Simulation summary

With LDA, we obtain for cubic perovskite NbCsO3 an average volume per atom of 13.5 Å³ per atom. Experimentally, NbCsO3 (P21/c) has a volume of 18.67 Å³/atom (diffraction).
Calculations on orthorhombic Al3Co6TaTi2 (space group Pmm2, No. 25) with EAM (force field) yield an average volume per atom of 13.9 Å³ per atom.
Calculations on the (100) surface of InGaAlAs3 (space group Imm2) (8.3 Å film) with PBE yield a surface energy per unit area of 0.55 J m-2.
With LDA, we obtain for MoSeTe (space group P-3m1) an average electron effective mass of 0.58 m0.
With PBEsol, we obtain for trigonal In3PAs2 (space group P3m1, No. 156) a cell length a of 4.248 Å and a c-axis length of 10.41 Å.
Calculations on substitutional P on the Si site in tetragonal Sn2Ge5Si (space group I-4, No. 82) (1 in 4) with PBEsol yield a cell length a of 5.906 Å, a c-axis length of 11.58 Å, an avg. dopant–NN distance (4 neighbors) of 2.420 Å and a volume change per atom of 0.511 %.
Calculations on the (10-11) surface of KSbO3 (space group R-3) (4.5 Å film) with PBEsol+D3 (remark: doubtful: it includes the strain energy of another functional's geometry) yield a surface energy per unit area of 0.81 J m-2.
Calculations on substitutional N on the O site in rutile SnO2 (1 in 32) with r²SCAN yield a net spin magnetisation per cell of 1 μ_B and a highest spin magnetic moment among all atomic sites of 0.729 μ_B.
Calculations on substitutional In on the Cd site (site 6 of 6) in trigonal Cd3SSeTe (space group P3m1, No. 156) (1 in 18) with PBEsol yield an energy of substitution of 0.65 eV.
With HSE06@PBE, we obtain for delafossite AgLuO2 a calculated largest Eg near the Fermi energy of 3.619 eV and a calculated E_gap (HOMO-LUMO) of 3.619 eV.
Calculations on the rock-salt PbS(0 0 1) surface (6.0 Å film) with PBE yield a surface energy per unit area of 0.11 J m-2.
Calculations on the NiAs-type CrSb(10-10) surface (3.4 Å film) with PBEsol yield an average nearest-neighbour interatomic distance of 2.639 Å, a height difference between the highest and lowest nuclei in the film of 2.016 Å and a smallest interatomic separation of 2.639 Å.
With LDA, we obtain for the orthorhombic TiWO4(0 1 0) surface (space group Cmmm, No. 65) (10.4 Å film) a work function Φ of 5.11 eV.
With r2SCAN+SOC, we obtain for a neutral vacancy on the Ti sublattice (site 1 of 2) in monoclinic Ti4ZrHfN6 (space group C2/m, No. 12) (24-atom cell) a DOS near EF (about ±0.4 eV) of 0.335 states/eV per atom.
With LDA, we obtain for a neutral Ti-on-Hf antisite in HfTiN (space group Cmmm) (24-atom cell) a DOS near EF (about ±0.4 eV) of 0.499 states/eV per atom.
Calculations on the neutral H interstitial in cubic SnMg4SiO8 (space group F-43m, No. 216) (28-atom cell, from the pure elements) with MACE-MPA-0+D3(BJ) (machine-learned potential) yield an energy of formation of 0.58 eV.
Calculations on the (110) surface of NbNiSi (space group F-43m) (4.0 Å film) with PET-OMat-S (machine-learned potential) yield a surface energy per unit area of 1.87 J m-2.
With SevenNet-0 (machine-learned potential), we obtain for L12 Pd3La an average volume per atom of 19.0 Å³ per atom. Measurements on it find a volume of 18.98 Å³/atom (diffraction).
Calculations on the α-quartz SiO2(0001) surface (9.1 Å film) with r2SCAN+D4 (remark: doubtful: it includes the strain energy of another functional's geometry) yield a surface energy per unit area of 2.66 J m-2. Experimentally, SiO2 (quartz, P3121) has a mean surface energy of 0.78 J/m² (powder).
With PBE, we obtain for the tetragonal Al2NiNb(1 0 0) surface (space group I-4m2, No. 119) (7.5 Å film) (remark: doubtful: it includes the strain energy of another functional's geometry) a surface energy per unit area of 1.83 J m-2.
With LDA, we obtain for the orthorhombic TiZrSi4(0 1 0) surface (space group Amm2, No. 38) (3.6 Å film) (remark: doubtful: it includes the strain energy of another functional's geometry) a surface energy per unit area of 2.32 J m-2.
With PBE, we obtain for a (110) film of Li3Mg2 (about 9 Å thick, with Cd for the outermost Li) a work function Φ of 3.96 eV.
With PBE0@PBE, we obtain for the β-Si3N4(0001) surface (space group P63/m, No. 176) (5.9 Å film) a calculated band gap Eg of 4.37 eV. Measurements on bulk Si3N4 (amorphous) find a band gap of 5.0 eV (approximate value).
Calculations on a neutral Cl antisite on the P site (site 2 of 2) in monoclinic Li8P2BrCl (space group P2/m, No. 10) (24-atom cell) with PBEsol yield a calculated largest Eg near the Fermi energy of 0.852 eV and a calculated E_gap (HOMO-LUMO) of 0.000 eV.